Calculated properties

Calculations on GdCsS2 [R-3m] with hybrid DFT (HSE06) yield a computed maximum gap around the Fermi energy of 2.749 eV, a computed HOMO-LUMO gap of 2.749 eV and a max. atomic spin moment ms of 7.015 μ_B.
Calculations on F substituting for O in HfO2 [Pbcn] (1 in 16) with rVV10 yield a computed maximum gap around the Fermi energy of 4.512 eV and a computed HOMO-LUMO gap of 0.000 eV. In experiments on undoped HfO2 (amorphous), the band gap is 5.7 eV (electron energy loss spectroscopy).
Calculations on a nanosheet of ScSb5Se6Te3 with AM05 yield a computed maximum gap around the Fermi energy of 0.921 eV and a computed HOMO-LUMO gap of 0.921 eV.
Calculations on Nb substituting for Se in Gd5Se2O10Br3 [C2/m] (1 in 4) with DFT-PBEsol yield a computed maximum gap around the Fermi energy of 2.469 eV and a computed HOMO-LUMO gap of 0.267 eV.
With hybrid DFT (HSE06), we obtain for Zn incorporated on the Cu sublattice in CuTlS [P4/nmm] (on 1 of 8 sublattice sites) a computed maximum gap around the Fermi energy of 0.327 eV and a computed HOMO-LUMO gap of 0.000 eV.
With PBE0, we obtain for As incorporated on the P sublattice (site 1 of 2) in Al2In2NP3 [Pmm2] (on 1 of 12 sublattice sites) a computed maximum gap around the Fermi energy of 1.416 eV and a computed HOMO-LUMO gap of 1.416 eV.
With HSE06+D3(BJ), we obtain for Bi incorporated on the Hf sublattice in HfAt4 [P-1] (on 1 of 6 sublattice sites) a computed maximum gap around the Fermi energy of 2.284 eV and a computed HOMO-LUMO gap of 0.000 eV.
With hybrid DFT (HSE06), we obtain for neutral Si on the C site (site 3 of 3) in Si3C [R3] (48-site supercell) a computed maximum gap around the Fermi energy of 1.005 eV and a computed HOMO-LUMO gap of 1.005 eV.
With SOGGA, we obtain for a neutral Se vacancy (site 1 of 2) in SnSSe [R3m] (24-atom cell) a computed maximum gap around the Fermi energy of 0.323 eV and a computed HOMO-LUMO gap of 0.323 eV. In experiments on SnSSe (alloy, P-3m1), the band gap is 1.59 eV (nanostructure, diffuse reflectance).
Calculations on In7GaSe4S4 [P1] with HISS yield a computed maximum gap around the Fermi energy of 1.796 eV and a computed HOMO-LUMO gap of 1.796 eV.
Calculations on As incorporated on the S sublattice (site 1 of 3) in Zn6S3SeTe2 [P1] (on 1 of 6 sublattice sites) with DFT-PBEsol yield a computed maximum gap around the Fermi energy of 0.880 eV and a computed HOMO-LUMO gap of 0.000 eV.
Calculations on ZnCd3STe3 [R3m] with PBE0 yield a computed maximum gap around the Fermi energy of 1.772 eV and a computed HOMO-LUMO gap of 1.772 eV.
Calculations on MoWS3Se [P-6m2] with DFT-PBEsol yield a computed maximum gap around the Fermi energy of 0.440 eV and a computed HOMO-LUMO gap of 0.440 eV.
With DFT (r2SCAN), we obtain for Pt2PdCdO6 [Cmmm] a computed maximum gap around the Fermi energy of 0.769 eV and a computed HOMO-LUMO gap of 0.769 eV.
With hybrid DFT (HSE06), we obtain for Ga3AlN4 [Pmm2] a computed maximum gap around the Fermi energy of 3.542 eV and a computed HOMO-LUMO gap of 3.542 eV. As measured, Al0.25Ga0.75N (alloy) has an optical gap of 4.2 eV (film, nanostructure, 10 K, approximate absorption edge, waveguide layer in GaN quantum dot heterostructure, photoluminescence excitation).
Calculations on a neutral vacant La site (site 1 of 2) in LuY3La2O9 [P3m1] (45-site supercell) with hybrid DFT (HSE06) yield a computed maximum gap around the Fermi energy of 4.712 eV, a computed HOMO-LUMO gap of 0.235 eV, a net μ_spin per cell of 3 μ_B and a max. atomic spin moment ms of 0.602 μ_B.
With DFT (r2SCAN), we obtain for neutral Cd on the Hg site in HgCd3Se4 [Pm] (biaxial ε∥ = -1.2% in (100) ({0001} in hexagonal indices), 32 atoms/cell) a computed maximum gap around the Fermi energy of 0.722 eV and a computed HOMO-LUMO gap of 0.722 eV.
With DSH, we obtain for Sb incorporated on the P sublattice in Ag2KPSe4 [I-42m] (on 1 of 4 sublattice sites) a computed maximum gap around the Fermi energy of 1.631 eV and a computed HOMO-LUMO gap of 1.631 eV.
Calculations on 15R-ZnS with mBEEF yield a computed maximum gap around the Fermi energy of 3.070 eV and a computed HOMO-LUMO gap of 3.070 eV. In experiments on ZnS (zinc blende, F-43m), the band gap is 3.7 eV.
With HSE06+SOC, we obtain for a neutral Br interstitial in KNaTeBr6 [P312] (27-atom cell) (remark: doubtful) a computed maximum gap around the Fermi energy of 1.900 eV.
Calculations on a neutral O vacancy (site 1 of 3) in LiMnBO3 [P-6] (36-atom cell) with hybrid DFT (HSE06) (remark: not the ground state) yield a computed maximum gap around the Fermi energy of 2.700 eV, a computed HOMO-LUMO gap of 2.700 eV, a net μ_spin per cell of 30 μ_B and a max. atomic spin moment ms of 4.351 μ_B.
With HSEsol, we obtain for a neutral Al-on-In antisite (site 2 of 2) in ScIn2AlO6 [R3] (40-atom cell) a computed maximum gap around the Fermi energy of 4.367 eV and a computed HOMO-LUMO gap of 4.367 eV.
Calculations on a neutral vacant Al site (site 2 of 3) in Al3GaIn2P6 [P3m1] (36-site supercell) with revTPSS (remark: doubtful: the moment doesn't fit the electron count, so bands are partly filled on this k-mesh) yield a computed maximum gap around the Fermi energy of 0.719 eV and a computed HOMO-LUMO gap of 0.000 eV.
With AM05, we obtain for HgK2SeTe [P21/m] a computed maximum gap around the Fermi energy of 0.772 eV and a computed HOMO-LUMO gap of 0.772 eV.
With SOGGA, we obtain for Zn incorporated on the Ga sublattice in a sheet of BiSb2GaSe6 (on 1 of 4 sublattice sites) a computed maximum gap around the Fermi energy of 0.564 eV and a computed HOMO-LUMO gap of 0.000 eV.
With hybrid DFT (HSE06), we obtain for Zr substituting for Y in YSc2In3N6 [P4/mmm] (1 in 4) (remark: doubtful) a computed maximum gap around the Fermi energy of 0.928 eV.
With hybrid DFT (HSE06), we obtain for a neutral vacant As site (next to 1 Al and 3 Ga) in Al3Ga4As7 [R3] (42-site supercell) a computed maximum gap around the Fermi energy of 0.949 eV and a computed HOMO-LUMO gap of 0.000 eV.
Calculations on neutral Ni on the Ti site in NiTiBaAs2 [I-4m2] (25-site supercell) with hybrid DFT (HSE06) yield a computed maximum gap around the Fermi energy of 0.480 eV, a computed HOMO-LUMO gap of 0.480 eV and a max. atomic spin moment ms of 0.870 μ_B.
With DD-r2SCANH, we obtain for Zn incorporated on the Bi sublattice in BiYO3 [C2/c] (on 1 of 8 sublattice sites) a computed maximum gap around the Fermi energy of 2.648 eV, a computed HOMO-LUMO gap of 2.400 eV, a net μ_spin per cell of 1 μ_B and a max. atomic spin moment ms of 0.325 μ_B. Measurements on BiYO3 (defective fluorite-type cubic, Fm-3m) find a smallest direct gap of 3.6 eV (film, spectroscopic ellipsometry and optical transmission).
Calculations on Ni incorporated on the Te sublattice (site 5 of 5) in In7Te10 [R32] (on 1 of 20 sublattice sites) with M08-SO yield a computed maximum gap around the Fermi energy of 3.151 eV and a computed HOMO-LUMO gap of 3.151 eV.
Calculations on CdHgZnS3 [Pmm2] with HISS yield a computed maximum gap around the Fermi energy of 2.101 eV and a computed HOMO-LUMO gap of 2.101 eV.
Calculations on a neutral Sr interstitial in Sr2Cs2AsSb [P4mm] (24-site supercell) with DFT-PBEsol yield a computed maximum gap around the Fermi energy of 0.827 eV and a computed HOMO-LUMO gap of 0.202 eV.